First-principles data

wurtzite AlN (P63mc) by r²SCAN => theoretical smallest direct gap 4.880 eV; vs experimental value: band gap 6.28 eV (hexagonal, 0 K)
SiO2 (Ima2), +2.25% biaxial strain parallel to (100), zero out-of-plane strain by r²SCAN => theoretical smallest direct gap 6.380 eV; vs experimental value: unstrained SiO2 (P42/mnm): optical gap 8.75 eV (single crystal, 290 K, optical absorption threshold)
Sb2Sr2MgFe2O8 (I4/mmm) by optB88-vdW => net magnetic moment 0.37 μB/atom
SnHfS2Se2, nanosheet by HSE06 (remark: doubtful) => ionization energy 6.58 eV
Bi2InGaO6 (P-6m2), under 3 GPa by WC => volume 14.4 Å³/atom
WSeTe, nanosheet by PBEsol => lowest optical phonon at the zone centre (negative if imaginary) 140.1 cm⁻¹
AlCl3 (R-3c) by HSE06 => theoretical band gap 4.36 eV
Sr2HfSiO6 (Fm-3m) by HSE06 => theoretical band gap 5.93 eV